Crystal, Space group, System, Theory, Remark, Result, expt.
Sc2YN3, I4/mmm, -, LDA, -, calculated band gap 0.00 eV, -
fluorite-type CoSi2, -, -1% uniaxial strain along [001], GFN1-xTB (tight binding), -, "energy relative to the unstrained cell 0.418 meV/atom; uniaxial stress, positive in tension -1.016 GPa", -
Ti3NbC4, Pm-3m, -, r2SCAN, -, density of states within about 0.4 eV of the Fermi level 0.221 states/eV per atom, -
InAl2As3, I-4m2, -, PBEsol, -, lowest optical phonon at the zone centre (negative if imaginary) 60.47 cm⁻¹; mean lattice thermal conductivity at 300 K 18.58 W/(m K); lattice thermal conductivity across the c axis at 300 K 21.16 W/(m K); mean lattice thermal conductivity at 300 K with a single isotope of each element 18.61 W/(m K), -
β-cristobalite-type GeO2, I-42d, -, PBEsol, doubtful, hole mass (harmonic mean over directions) 2.814 m_e, -
CsCl-type MgY, -, +1.6% uniaxial strain along [110], MEAM (force field), -, volume 26.8 Å³ per atom, unstrained MgY (Pm-3m): volume = 27.37 Å³/atom (diffraction)
HfNbC2, P4/mmm, -, PBE, -, elastic constant C13 115.7 GPa; elastic constant C33 585.5 GPa; elastic constant C44 175.2 GPa; Poisson's ratio (Hill average) 0.208; longitudinal speed of sound in a polycrystal 7.184 km/s; transverse speed of sound in a polycrystal 4.363 km/s, -
AgCuSn2, P-3m1, -, PBEsol, -, lowest optical phonon at the zone centre (negative if imaginary) 97.15 cm⁻¹; resistivity from phonons at 300 K (in the basal plane) 6.997 μΩ cm; resistivity from phonons at 300 K (along c) 11.16 μΩ cm; electron-phonon coupling constant λ 0.388; electrons' mean free path at 300 K 13.18 nm, -
hexagonal Li3P, P6_3/mmc, -, PBEsol, -, calculated smallest direct gap 2.043 eV, -
Ti4Al2CN, P-3m1, -, PBEsol, -, phonon-limited resistivity at 300 K 30.0 μΩ cm, "Ti2AlC0.5N0.5 (alloy, P63/mmc): resistivity = 43 μΩ cm (300 K)"
BAlP2, P-4m2, -, PBEsol, -, bulk modulus 116 GPa, -
bcc Li, -, "+1.6% biaxial strain in the (001) plane, other dimensions held", r2SCAN, -, phonon-limited resistivity at 300 K 9.7 μΩ cm, unstrained Li (Im-3m): resistivity = 8.55 μΩ cm (DC)